{"compound": "In6BAs7", "space_group": "R3m", "method": "r2SCAN meta-GGA", "remark": "without LO-TO splitting", "highest Γ-point phonon frequency [cm^-1]": 616}
{"compound": "ordered Mg0.8Zn0.2Se", "space_group": "R3m", "method": "HISS", "Debye temperature from elastic constants [K]": 265.1}
{"compound": "Cs3AgAuCl2Br3", "space_group": "I4mm", "method": "optB88-vdW", "formation energy from the elements [eV atom⁻¹]": -1.4}
{"compound": "In6GaP3As4", "space_group": "R3m", "method": "vdW-DF-cx", "remark": "doubtful: it includes the strain energy of another functional's geometry", "formation energy from the elements [eV atom⁻¹]": -0.2}
{"compound": "CaSc2ZrO6", "space_group": "R3", "method": "HSE06 hybrid DFT", "calculated smallest valence-to-conduction band gap at the same k-point [eV]": 6.209}
{"compound": "Sn5MgS4Te2", "space_group": "P3m1", "method": "HSE06 hybrid DFT", "calculated smallest valence-to-conduction band gap at the same k-point [eV]": 1.256, "direction-averaged hole mass m_h (harmonic mean) [m_0]": 0.535}
{"compound": "Au2AgZn", "space_group": "P4/mmm", "method": "WC", "lowest optical phonon frequency at Γ (imaginary shown as negative) [cm^-1]": 75.40}
{"compound": "PbSi3C3Sn", "space_group": "Pm", "system": "-1% biaxial strain in the (001) plane", "method": "DFT (PBEsol)", "average volume per atom [Å3/atom]": 15}
{"compound": "CsTlBa2Br6", "space_group": "R3", "method": "WC", "calculated band gap E_g [eV]": 4.5}
{"compound": "MoCoSi", "space_group": "P-62m", "system": "on the lattice of TiCoSi", "method": "r2SCAN meta-GGA", "remark": "doubtful: the average over energy may be far from the value at the Fermi level itself, and can even change the other way", "density of electronic states g(E) within roughly 0.2 eV on either side of the Fermi level [states/eV per atom]": 1.020}
{"compound": "HfS2", "space_group": "I4/m", "method": "PET-OMat-S (machine-learned potential)", "average volume per atom [Å3/atom]": 26}
{"compound": "Hf2Mo", "space_group": "Cmcm", "system": "on the lattice of Ta2Mo", "method": "MACE-MPA-0 (machine-learned potential)", "lowest optical phonon frequency at Γ (imaginary shown as negative) [cm^-1]": 75.42}
{"compound": "ordered Ge0.625Si0.375", "space_group": "Pm", "system": "+2.4% biaxial strain in the (001) plane", "method": "GFN1-xTB (tight binding)", "remark": "without LO-TO splitting", "highest Γ-point phonon frequency [cm^-1]": 318}
{"compound": "CaB2SiO6", "space_group": "R-3", "system": "+2% biaxial strain in the (11-20) plane, other dimensions held", "method": "r2SCAN meta-GGA", "average nearest-neighbor distance [Å]": 1.524, "shortest center-to-vertex distance in the Si coordination polyhedron [Å]": 1.790, "longest Si bond length in the first coordination shell [Å]": 1.818}
{"compound": "calcium oxide (CaO)", "method": "PET-OMAD-S (machine-learned potential)", "average volume per atom [Å3/atom]": 14, "observed": "volume = 13.92 Å³/atom (300 K, diffraction)"}
{"compound": "Rb2HOBr", "space_group": "P21/m", "method": "r2SCAN meta-GGA", "shortest center-to-vertex distance in the Br coordination polyhedron [Å]": 3.182, "longest Br bond length in the first coordination shell [Å]": 3.927}
{"compound": "Ba2La2Te3S", "space_group": "Cm", "method": "r2SCAN meta-GGA", "average volume per atom [Å3/atom]": 36}
{"compound": "ZnLuGaSe2STe", "space_group": "P1", "method": "DFT (PBEsol)", "polycrystalline shear wave velocity [km s⁻¹]": 1.436, "Debye temperature from elastic constants [K]": 161.6}
{"compound": "SrBi2O4", "space_group": "C2/m", "system": "+2% uniaxial strain along [001], other dimensions held", "method": "HSE06+D3(BJ)", "calculated smallest valence-to-conduction band gap at the same k-point [eV]": 3.858, "strain-induced change in total energy [meV/atom]": 0.868, "applied uniaxial stress (σ > 0 for tension) [GPa]": 0.769}
{"compound": "MgScIrCu", "space_group": "F-43m", "method": "r2SCAN meta-GGA", "remark": "without LO-TO splitting", "highest Γ-point phonon frequency [cm^-1]": 301}
{"compound": "Ga2Al3As5", "space_group": "Imm2", "method": "DFT-LDA", "formation energy from the elements [eV atom⁻¹]": -0.4}
{"compound": "Ta2P3", "space_group": "P-6m2", "system": "on the lattice of Mo2P3", "method": "optPBE-vdW", "density of electronic states g(E) within roughly 0.2 eV on either side of the Fermi level [states/eV per atom]": 0.616}
{"compound": "CoNiAl2", "space_group": "P4/mmm", "system": "on the lattice of CoNiZn2", "method": "PET-OMat-S (machine-learned potential)", "lowest optical phonon frequency at Γ (imaginary shown as negative) [cm^-1]": 146.0}
{"compound": "Hf2NbC3", "space_group": "P-3m1", "method": "DFT-LDA", "calculated band gap E_g [eV]": 0.0}